Simulation summary

## R-phase bismuth ferrite
r2SCAN+U+rVV10 results
remark: without LO-TO splitting
maximum zone-center phonon frequency (no LO-TO splitting): 663 cm⁻¹
observed: highest zone-centre phonon 525 cm⁻¹ (rhombohedral R3c, bulk sample, E mode, Raman spectroscopy)

## monoclinic RuLaBa2O6 (C2/m)
DFT (r2SCAN) results
remark: without LO-TO splitting
maximum zone-center phonon frequency (no LO-TO splitting): 741 cm⁻¹

## chalcopyrite magnesium silicon phosphide (I-42d)
HSEsol results
remark: without LO-TO splitting
maximum zone-center phonon frequency (no LO-TO splitting): 501 cm⁻¹

## monoclinic lithium orthoantimonate (P2/c)
r2SCANh results
remark: without LO-TO splitting
maximum zone-center phonon frequency (no LO-TO splitting): 738 cm⁻¹

## Ba3Lu4O9 (R3)
hybrid DFT (HSE06) results
remark: without LO-TO splitting
maximum zone-center phonon frequency (no LO-TO splitting): 678 cm⁻¹

## tetragonal In2SeS2 (I41md)
r2SCAN+rVV10 results
remark: without LO-TO splitting
maximum zone-center phonon frequency (no LO-TO splitting): 354 cm⁻¹

## cubic potassium tantalate
r2SCANh results
remark: without LO-TO splitting
maximum zone-center phonon frequency (no LO-TO splitting): 536 cm⁻¹
observed: highest zone-centre phonon 838 cm⁻¹ (cubic perovskite, 295 K, infrared reflectance)

## tetragonal ordered Mg0.5Hg0.5Se (I-42d)
r2SCAN+rVV10 results
remark: without LO-TO splitting
maximum zone-center phonon frequency (no LO-TO splitting): 295 cm⁻¹

## DyNbO4 (C2/c)
r2SCAN0 results
remark: without LO-TO splitting
maximum zone-center phonon frequency (no LO-TO splitting): 846 cm⁻¹

## triclinic CuGd2LaO6 (P-1)
r2SCAN+U results
remark: without LO-TO splitting
maximum zone-center phonon frequency (no LO-TO splitting): 616 cm⁻¹

## wurtz-stannite SnCdLi2S4
r2SCAN+rVV10 results
remark: without LO-TO splitting
maximum zone-center phonon frequency (no LO-TO splitting): 407 cm⁻¹

## orthorhombic Al5Sb3Te3 (Pmm2)
r2SCANh results
remark: without LO-TO splitting
maximum zone-center phonon frequency (no LO-TO splitting): 365 cm⁻¹

## rhombohedral AlCdSbTe (R3m)
DFT (r2SCAN) results
remark: without LO-TO splitting
maximum zone-center phonon frequency (no LO-TO splitting): 300 cm⁻¹

## anatase TiO2 (I41/amd)
r2SCANh results
remark: without LO-TO splitting
maximum zone-center phonon frequency (no LO-TO splitting): 642 cm⁻¹
observed: highest zone-centre phonon 639 cm⁻¹ (anatase, powder, Raman)

## monoclinic tristrontium tungstate (P21/c)
r2SCANh results
remark: without LO-TO splitting
maximum zone-center phonon frequency (no LO-TO splitting): 815 cm⁻¹

## chalcopyrite BeGeAs2
HSEsol results
remark: without LO-TO splitting
maximum zone-center phonon frequency (no LO-TO splitting): 565 cm⁻¹

## MgMnO3 (R-3)
r2SCAN+U results
remark: without LO-TO splitting
maximum zone-center phonon frequency (no LO-TO splitting): 689 cm⁻¹

## alphaII-vanadyl phosphate
DFT (r2SCAN) results
remark: without LO-TO splitting
maximum zone-center phonon frequency (no LO-TO splitting): 1170 cm⁻¹

## tetragonal MoAl2O6 (P42/mnm)
hybrid DFT (HSE06) results
remark: without LO-TO splitting
maximum zone-center phonon frequency (no LO-TO splitting): 897 cm⁻¹

## KNa2GdBr6 (R3)
r2SCAN+rVV10 results
remark: without LO-TO splitting
maximum zone-center phonon frequency (no LO-TO splitting): 173 cm⁻¹

## orthorhombic AgNa2P (Cmcm)
r2SCAN+rVV10 results
remark: without LO-TO splitting
maximum zone-center phonon frequency (no LO-TO splitting): 322 cm⁻¹

## Sc3VO6 (R-3)
DFT (r2SCAN) results
remark: without LO-TO splitting
maximum zone-center phonon frequency (no LO-TO splitting): 693 cm⁻¹

## tetragonal V2MnAg2O7 (P-421m)
r2SCAN+U results
remark: without LO-TO splitting
maximum zone-center phonon frequency (no LO-TO splitting): 895 cm⁻¹

## trigonal Nb2Sr4O9 (P-3c1)
DFT (r2SCAN) results
remark: without LO-TO splitting
maximum zone-center phonon frequency (no LO-TO splitting): 743 cm⁻¹